Simulation summary

crystal & symmetry & case & functional & remark & result & measured \\
\hline
ordered Ge0.125Si0.875 & R3m & +3% uniaxial strain along [0001], other dimensions held & GFN1-xTB (tight binding) & doubtful: the gap is so narrow that the bands may be inverted & hole eff. mass (directional harmonic avg.) 0.297 m₀ & - \\
Ga3P2As & P3m1 & +5.4% shear strain between [1-100] and [0001] & GGA-PBEsol & - & hole eff. mass (directional harmonic avg.) 0.168 m₀; energy difference ΔE with respect to the unstrained lattice 8.683 meV/atom; shear stress 2.491 GPa & - \\
ordered Sn0.25Ge0.75Se & Pm & - & DFT-LDA & - & hole eff. mass (directional harmonic avg.) 0.353 m₀ & - \\
rock-salt CaS & Fm-3m & at 0.5 GPa & r²SCAN+D4 & - & hole eff. mass (directional harmonic avg.) 0.517 m₀ & - \\
NaLaW2O8 & I-4 & +3% uniaxial strain along [001] & r²SCAN+rVV10 & - & hole eff. mass (directional harmonic avg.) 2.528 m₀ & - \\
scandium yttrium aluminum oxide ScYAl2O6 & P-3m1 & +1.6% biaxial strain in the (11-20) plane, other dimensions held & GGA-PBEsol & - & hole eff. mass (directional harmonic avg.) 1.176 m₀; energy difference ΔE with respect to the unstrained lattice 7.289 meV/atom; average of the two in-plane principal stresses (tension taken as positive) 6.641 GPa & - \\
silver indium chloride AgInCl4 & C2/m & - & r2SCAN meta-GGA & doubtful & hole eff. mass (directional harmonic avg.) 2.682 m₀ & - \\
ordered Cs0.5Rb1.5Se3 & Cm & -4.5% biaxial strain in the (001) plane & GGA-PBEsol & - & hole eff. mass (directional harmonic avg.) 1.338 m₀; energy difference ΔE with respect to the unstrained lattice 14.89 meV/atom; average of the two in-plane principal stresses (tension taken as positive) -1.571 GPa & - \\
monoclinic AlNbO4 & C2/m & - & GGA-PBEsol & - & hole eff. mass (directional harmonic avg.) 2.857 m₀ & - \\
NaAu3S2 & C2/m & - & GGA-PBE & - & hole eff. mass (directional harmonic avg.) 1.847 m₀ & - \\
ordered AlAs0.5Sb0.5 & R3m & -1.6% biaxial strain in the (0001) plane & r2SCAN meta-GGA & - & hole eff. mass (directional harmonic avg.) 0.223 m₀ & - \\
PbSrTi2O6 & I-42m & on the lattice of PbSrSn2O6 & r2SCAN meta-GGA & doubtful & hole eff. mass (directional harmonic avg.) 1.599 m₀ & - \\
AlB5N6 & P-62m & -4.5% uniaxial strain along [1-100], other dimensions held & PBE+D3 & - & hole eff. mass (directional harmonic avg.) 1.103 m₀ & - \\
SnO2 & P3121 & -0.5% biaxial strain in the (10-10) plane & GGA-PBEsol & doubtful & hole eff. mass (directional harmonic avg.) 3.997 m₀ & - \\
ilmenite-type MgGeO3 & R-3 & - & GGA-PBEsol & doubtful & hole eff. mass (directional harmonic avg.) 2.033 m₀ & - \\
yttrium scandium indium nitride YSc2InN4 & I-4m2 & - & GGA-PBE & doubtful & hole eff. mass (directional harmonic avg.) 0.406 m₀ & - \\
ordered Ga0.5Al0.5As0.5Sb0.5 & P3m1 & - & mBJ & - & hole eff. mass (directional harmonic avg.) 0.204 m₀ & - \\
thallium manganese fluoride TlMnF3 & Pm-3m & +1.5% uniaxial strain along [001] & DFT-LDA & - & hole eff. mass (directional harmonic avg.) 3.087 m₀; largest local spin magnetic moment μ_spin 4.767 Bohr magnetons & unstrained TlMnF3 (Pm-3m): ordered moment 4.9 μB (for Mn, neutron powder diffraction) \\
wurtzite AlN & - & +1.6% uniaxial strain along [0001], other dimensions held & revPBE & - & hole eff. mass (directional harmonic avg.) 0.743 m₀ & - \\
ZnBeSeTe & P3m1 & - & GGA-PBEsol & - & hole eff. mass (directional harmonic avg.) 0.287 m₀ & - \\
lead magnesium selenide PbMg4Se5 & Imm2 & on the lattice of PbCd4Se5 & vdW-DF2 & doubtful & hole eff. mass (directional harmonic avg.) 3.210 m₀ & - \\
ordered Sr0.5Ba0.5HfO3 & P4/mmm & - & GGA-PBE & doubtful & hole eff. mass (directional harmonic avg.) 1.271 m₀ & - \\
ordered Mg0.5Cd0.25Hg0.25Te & Cm & +2% biaxial strain in the (010) plane & GGA-PBE & - & hole eff. mass (directional harmonic avg.) 0.217 m₀; energy difference ΔE with respect to the unstrained lattice 4.901 meV/atom; average of the two in-plane principal stresses (tension taken as positive) 1.133 GPa & - \\
calcium lead hafnium oxide CaPbHf2O6 & P4/mmm & on the lattice of SrPbHf2O6 & TPSS & doubtful & hole eff. mass (directional harmonic avg.) 1.855 m₀ & - \\
molybdenum sulfide MoS2 & - & freestanding sheet, +1.5% biaxial strain in its plane & DFT-LDA & - & hole eff. mass (directional harmonic avg.) 3.119 m₀; energy difference ΔE with respect to the unstrained lattice 6.306 meV/atom; avg. in-plane σ_2D (tension > 0) 2.557 N/m & - \\
La3AgGeS7 & P63 & +2% biaxial strain in the (0001) plane & GGA-PBE & - & hole eff. mass (directional harmonic avg.) 1.223 m₀; energy difference ΔE with respect to the unstrained lattice 5.326 meV/atom; average of the two in-plane principal stresses (tension taken as positive) 1.854 GPa & - \\
Sc2InBN4 & Cm & +1.5% biaxial strain in the (010) plane, other dimensions held & r2SCAN meta-GGA & doubtful & hole eff. mass (directional harmonic avg.) 0.345 m₀ & - \\
Ca3Ga2O5Cl2 & I4/mmm & - & DFT-LDA & - & hole eff. mass (directional harmonic avg.) 1.397 m₀ & - \\
lithium bismuth niobium oxide Li2BiNbO6 & R3 & - & GGA-PBE & doubtful & hole eff. mass (directional harmonic avg.) 2.438 m₀ & - \\
SiC7 & P-43m & - & revPBE & - & hole eff. mass (directional harmonic avg.) 0.407 m₀ & - \\
MoAsF & R3m & +2.25% uniaxial strain along [1-100], other dimensions held & r2SCAN meta-GGA & doubtful & hole eff. mass (directional harmonic avg.) 1.572 m₀ & - \\
SnGeSiN4 & Pm & - & GGA-PBE & doubtful & hole eff. mass (directional harmonic avg.) 1.872 m₀ & - \\